DFT results

ZrV2Ti3Ge2Si [Amm2]; vdW-DF-cx; calculated band gap: 0.00 eV
ordered Hf1.5Ti0.5O [C2/m], on the lattice of Hf3ZrO2; DFT-HSE06; calculated band gap: 0.00 eV
TaHf2P3 [Immm], at 3 GPa; DFT-PBEsol; calculated band gap: 0.00 eV
ZrTiS4 [C2/m]; PBE0; calculated band gap: 1.74 eV
ordered Na0.25Li0.75AuBr2 [R-3m]; DFT (LDA); calculated band gap: 2.46 eV
CsMnFeCl6 [P-31c]; WC (remark: not the ground state; doubtful: the smearing may have much effect on the result); calculated band gap: 0.27 eV
NiAlGe [F-43m]; HSEsol; calculated band gap: 0.00 eV
AlB3NP3 [Pm]; revTPSS; calculated band gap: 0.00 eV
ordered In0.5Al3.5NAs3 [Pmm2]; r2SCAN-L; calculated band gap: 0.00 eV
Sn3Sb2Se3Te3 [C2/m]; OFR2; calculated band gap: 0.00 eV
PbCdSn2Se4 [Cmme]; DFT (LDA); calculated band gap: 0.00 eV
tetragonal Nb5Ge3, +1% biaxial strain in the (100) plane; HSE12s; calculated band gap: 0.00 eV; vs observed: unstrained Nb5Ge3 (I4/mcm): band gap 0 eV (a metal, no gap)
PbCdTe2 [P4/mmm]; DFT-PBEsol; calculated band gap: 0.00 eV
RhPt5 [Cmmm], on the lattice of RhRu5; BLYP; calculated band gap: 0.00 eV
NbAg7 [Fm-3m]; HISS; calculated band gap: 0.00 eV
ZrB12 [Fm-3m], +2% biaxial strain in the (001) plane, other dimensions held; DFT-HSE06; calculated band gap: 0.00 eV; vs observed: unstrained ZrB12 (Fm-3m): band gap 0 eV (a metal, no gap)
V2SnO6 [P-31m], no spin; TM; calculated band gap: 0.00 eV
Ca2Pd3As [R-3m]; DFT-HSE06; calculated band gap: 0.00 eV
CuNb2Sb3 [P-4m2]; DFT-HSE06; calculated band gap: 0.00 eV
Sr4MgZnSb4 [Cm], +0.75% biaxial strain in the (001) plane; DFT-HSE06; calculated band gap: 1.14 eV
CaCu2Se2 [P-3m1]; DFT-PBEsol; calculated band gap: 0.66 eV
Na8Mo2N4SO3 [P1], at 2.5 GPa; vdW-DF-C09; calculated band gap: 2.31 eV
S2As2O9 [P21/c], at 1 GPa; rVV10; calculated band gap: 4.01 eV
Ba3Al2In4 [C2/m], at 3 GPa; DFT-HSE06; calculated band gap: 0.00 eV
SrFeAlSe4 [P4/nbm]; DFT-HSE06; calculated band gap: 1.68 eV
C16H15 [P-1], at 0.5 GPa; HSE06+D3(BJ) (remark: doubtful: the cell isn't fully relaxed); calculated band gap: 1.57 eV
C4H12AgN2O6 [C2/c]; HSEsol; calculated band gap: 0.00 eV
HfSiO4 (hafnium silicate) [Cmmm], +2.4% biaxial strain in the (010) plane, other dimensions held; mBJ; calculated band gap: 3.45 eV; vs observed: unstrained HfSiO4 (amorphous): band gap 6.0 eV
Zr2NiGeSi [C2/m], +1.2% biaxial strain in the (001) plane; DFT-HSE06; calculated band gap: 0.00 eV
NbMoTe4 [Amm2], +0.8% uniaxial strain along [100]; vdW-DF-C09; calculated band gap: 0.00 eV
As4Te2S [R-3m]; rVV10; calculated band gap: 0.00 eV
VCu8 [I4/mmm]; PBEsol+SOC; calculated band gap: 0.00 eV